Calculated properties

According to PBEsol, hexagonal CoGd₆Te₂ (No. 189) (-2% uniaxial strain along [0001]) has a cell parameter a of 8.365 Å, a c-axis lattice parameter of 3.793 Å, a crystal density of 9.085 g/cm³, an avg. NN distance rNN of 2.978 Å, a distance from cobalt to the closest atom in its first coordination shell of 2.736 Å and a maximum first-shell bond length around cobalt of 2.736 Å.

According to rev-vdW-DF2, monoclinic VBaI₄ (No. 10) (spins parallel) has a cell parameter a of 6.760 Å, a lattice parameter b of 4.379 Å, a c-axis lattice parameter of 8.092 Å, a crystal density of 4.830 g/cm³ and an avg. NN distance rNN of 2.975 Å.

According to r2SCAN, ScRh4In3 (Pmmm) (-3% uniaxial strain along [010]) has a cell parameter a of 3.429 Å, a lattice parameter b of 4.293 Å, a c-axis lattice parameter of 8.888 Å, a crystal density of 10.17 g/cm³, an avg. NN distance rNN of 2.747 Å and a distance from rhodium to the closest atom in its first coordination shell of 2.747 Å.

At the r2SCAN level, CsCl-type LaIn (Pm-3m) shows a cell parameter a of 3.958 Å, a crystal density of 6.793 g/cm³ and an avg. NN distance rNN of 3.428 Å. When it is measured, a = 3.985 Å (CsCl type, 298 K).

According to PBEsol, monoclinic ordered CdS₀.₄Se₀.₄Te₀.₂ (No. 12) has a cell parameter a of 13.21 Å, a lattice parameter b of 3.954 Å, a c-axis lattice parameter of 9.820 Å, a crystal density of 6.806 g/cm³, an avg. NN distance rNN of 2.708 Å and a ∠(a, c) of the conventional cell of 119.8 deg.

At the r2SCAN+rVV10 level, monoclinic NbSTe (No. 8) (at 1.5 GPa) shows a cell parameter a of 26.56 Å, a lattice parameter b of 3.489 Å, a c-axis lattice parameter of 6.037 Å, a crystal density of 6.100 g/cm³, an avg. NN distance rNN of 2.562 Å and a distance from sulfur to the closest atom in its first coordination shell of 2.413 Å.

According to PBEsol, monoclinic MnBaSb₂O₈ (No. 12) (spins parallel) has a cell parameter a of 8.356 Å, a lattice parameter b of 5.554 Å, a c-axis lattice parameter of 7.723 Å, a crystal density of 5.235 g/cm³ and an avg. NN distance rNN of 1.942 Å.

According to r2SCAN, LaZnAlGaGe (P4mm) has a cell parameter a of 4.368 Å, a c-axis lattice parameter of 20.98 Å, a crystal density of 6.200 g/cm³ and an avg. NN distance rNN of 2.659 Å.

At the PBEsol level, Co2Pt2PdNi (P4mm) (+0.75% biaxial strain in the (001) plane) shows a cell parameter a of 2.679 Å, a c-axis lattice parameter of 10.78 Å, a crystal density of 14.45 g/cm³, an avg. NN distance rNN of 2.601 Å, a distance from palladium to the closest atom in its first coordination shell of 2.590 Å and a maximum first-shell bond length around palladium of 2.679 Å.

According to PBEsol, tetragonal Li (No. 139) has a cell parameter a of 3.047 Å, a c-axis lattice parameter of 4.345 Å, a crystal density of 0.571 g/cm³ and an avg. NN distance rNN of 3.047 Å. Experiment gives Li (bc cubic, Im-3m) a density of 0.534 g/cm³ (293 K).

At the r2SCAN+D3(BJ) level, triclinic C₆H₆N₄O₂ (No. 2) (+1% biaxial strain in the (100) plane) shows a cell parameter a of 4.964 Å, a lattice parameter b of 7.096 Å, a c-axis lattice parameter of 10.02 Å, a crystal density of 1.684 g/cm³, an avg. NN distance rNN of 1.151 Å and a distance from nitrogen to the closest atom in its first coordination shell of 1.012 Å. As measured, C6H6N4O2 (P-1) has a = 5.025, b = 7.098, c = 10.12 Å (single crystal, 153 K, single-crystal diffraction, on the paper's own axes).

At the rev-vdW-DF2 level, monoclinic AsS₂ (No. 4) shows a cell parameter a of 7.039 Å, a lattice parameter b of 9.941 Å, a c-axis lattice parameter of 7.788 Å, a crystal density of 3.530 g/cm³, an avg. NN distance rNN of 2.206 Å and a ∠(a, c) of the conventional cell of 106.2 deg. In experiments on it, a = 7.916, b = 9.937, c = 7.118 Å (on the paper's own axes).

At the HSE06 level, rhombohedral Al₇PAs₂Sb₄ (No. 160) (at 4 GPa) shows a cell parameter a of 4.112 Å, a c-axis lattice parameter of 70.83 Å, a crystal density of 4.115 g/cm³, an avg. NN distance rNN of 2.479 Å, a distance from aluminum to the closest atom in its first coordination shell of 2.337 Å and a maximum first-shell bond length around aluminum of 2.615 Å.

At the PBEsol level, Pd3In2Sn3 (R-3m) shows a cell parameter a of 6.550 Å, a c-axis lattice parameter of 12.88 Å, a crystal density of 9.422 g/cm³ and an avg. NN distance rNN of 2.861 Å.

At the r2SCAN level, orthorhombic Ti₂HfN₂ (No. 71) shows a cell parameter a of 3.120 Å, a lattice parameter b of 4.107 Å, a c-axis lattice parameter of 9.602 Å, a crystal density of 8.159 g/cm³ and an avg. NN distance rNN of 2.098 Å.

At the r2SCAN level, tetragonal ordered CdGe₀.₅Si₀.₅N₂ (No. 121) (+1.5% biaxial strain in the (001) plane) shows a cell parameter a of 4.452 Å, a c-axis lattice parameter of 10.21 Å, a crystal density of 6.263 g/cm³, an avg. NN distance rNN of 1.910 Å, a distance from nitrogen to the closest atom in its first coordination shell of 1.778 Å and a maximum first-shell bond length around nitrogen of 1.906 Å.

At the r2SCAN+D3(BJ) level, orthorhombic ordered Hf₀.₅Zr₀.₅Se₅ (No. 38) shows a cell parameter a of 12.33 Å, a lattice parameter b of 3.693 Å, a c-axis lattice parameter of 13.75 Å, a crystal density of 5.617 g/cm³, an avg. NN distance rNN of 2.540 Å and a distance from hafnium to the closest atom in its first coordination shell of 2.713 Å.

According to r2SCAN, infinite-layer SrCuO2 (P4/mmm) (+0.75% uniaxial strain along [001]) has a cell parameter a of 3.903 Å, a c-axis lattice parameter of 3.474 Å, a crystal density of 5.747 g/cm³, an avg. NN distance rNN of 2.117 Å, a distance from oxygen to the closest atom in its first coordination shell of 1.951 Å and a maximum first-shell bond length around oxygen of 1.951 Å. In the lab, SrCuO2 (P4/mmm) shows a = 3.925 Å (synthesised at high pressure and temperature). In the lab, unstrained SrCuO2 (Cmcm) shows a density of 5.32 g/cm³ (single crystal, X-ray density).

At the r2SCAN+D3(BJ) level, InSeF (C2/m) (remark: doubtful: two programs disagree under rev-vdW-DF2) shows a cell parameter a of 12.08 Å.

According to PBEsol, CsCrSb2S7 (C2) (spins parallel) has a cell parameter a of 9.351 Å, a lattice parameter b of 10.16 Å, a c-axis lattice parameter of 6.888 Å, a crystal density of 3.348 g/cm³ and an avg. NN distance rNN of 2.467 Å.

At the r2SCAN level, Ga5AlP2Sb4 (C2) (-0.8% biaxial strain in the (001) plane) shows a cell parameter a of 17.49 Å, a lattice parameter b of 5.874 Å, a c-axis lattice parameter of 5.945 Å, a crystal density of 5.028 g/cm³, an avg. NN distance rNN of 2.467 Å and a distance from phosphorus to the closest atom in its first coordination shell of 2.385 Å.

According to PBEsol, orthorhombic Ir₂MnTa (No. 47) (at 8 GPa) (remark: not the ground state) has a cell parameter a of 3.736 Å, a lattice parameter b of 3.836 Å, a c-axis lattice parameter of 3.846 Å, a crystal density of 18.68 g/cm³, an avg. NN distance rNN of 2.677 Å and a distance from manganese to the closest atom in its first coordination shell of 2.677 Å.

According to r2SCAN, cubic Ag₃PS₄ (No. 215) has a cell parameter a of 5.579 Å, a crystal density of 4.617 g/cm³ and an avg. NN distance rNN of 2.246 Å.

According to r2SCAN+rVV10, hexagonal MoV₂Se₆ (No. 187) (-1% uniaxial strain along [11-20]) has a cell parameter a of 3.325 Å, a c-axis lattice parameter of 20.00 Å, a crystal density of 5.862 g/cm³, an avg. NN distance rNN of 2.499 Å, a distance from selenium to the closest atom in its first coordination shell of 2.485 Å and a maximum first-shell bond length around selenium of 2.538 Å.

According to rVV10, triclinic C₁₂H₁₆NiO₂S₈ (No. 2) has a cell parameter a of 7.620 Å, a lattice parameter b of 8.005 Å, a c-axis lattice parameter of 8.738 Å, a crystal density of 1.792 g/cm³ and an avg. NN distance rNN of 1.307 Å.

According to PBEsol, triclinic InSbSe₄ (No. 2) has a cell parameter a of 8.175 Å, a lattice parameter b of 9.218 Å, a c-axis lattice parameter of 9.506 Å, a crystal density of 6.079 g/cm³ and an avg. NN distance rNN of 2.606 Å.

At the r2SCAN level, monoclinic Ni₂Pt₅Co₂Pd (No. 10) (-1% uniaxial strain along [100]) shows a cell parameter a of 4.564 Å, a lattice parameter b of 2.715 Å, a c-axis lattice parameter of 11.05 Å, a crystal density of 16.07 g/cm³, an avg. NN distance rNN of 2.617 Å and a distance from nickel to the closest atom in its first coordination shell of 2.622 Å.

At the r2SCAN level, orthorhombic FeCrV₆ (No. 65) (at 5 GPa) shows a cell parameter a of 5.805 Å, a lattice parameter b of 8.210 Å, a c-axis lattice parameter of 4.088 Å, a crystal density of 7.049 g/cm³, an avg. NN distance rNN of 2.506 Å and a Fe-site bond length averaged over the 8 nearest neighbours of 2.511 Å.

According to r2SCAN+D3(BJ), C10H6O6 (C2/c) (at 4.5 GPa) has a cell parameter a of 12.11 Å, a lattice parameter b of 6.334 Å, a c-axis lattice parameter of 9.632 Å, a crystal density of 2.027 g/cm³, an avg. NN distance rNN of 1.172 Å and a distance from oxygen to the closest atom in its first coordination shell of 1.019 Å. In experiments on C10H6O6 (C2/c), a = 13.226, b = 6.747, c = 10.358 Å (296 K, X-ray diffraction, on the paper's own axes).

According to r2SCAN, orthorhombic ZnMg₂As₂ (No. 72) (-1.5% uniaxial strain along [001]) has a cell parameter a of 6.484 Å, a lattice parameter b of 11.12 Å, a c-axis lattice parameter of 5.447 Å, a crystal density of 4.464 g/cm³, an avg. NN distance rNN of 2.590 Å and a distance from arsenic to the closest atom in its first coordination shell of 2.534 Å.

According to rev-vdW-DF2, monoclinic TiZr₂Te₆ (No. 12) has a cell parameter a of 14.89 Å, a lattice parameter b of 3.872 Å, a c-axis lattice parameter of 9.427 Å, a crystal density of 6.390 g/cm³, an avg. NN distance rNN of 2.838 Å and a ∠(a, c) of the conventional cell of 107.7 deg.

According to HSE06+D3, trigonal TeAsCl (No. 156) has a cell parameter a of 3.875 Å, a c-axis lattice parameter of 6.183 Å, a crystal density of 4.915 g/cm³ and an avg. NN distance rNN of 2.745 Å.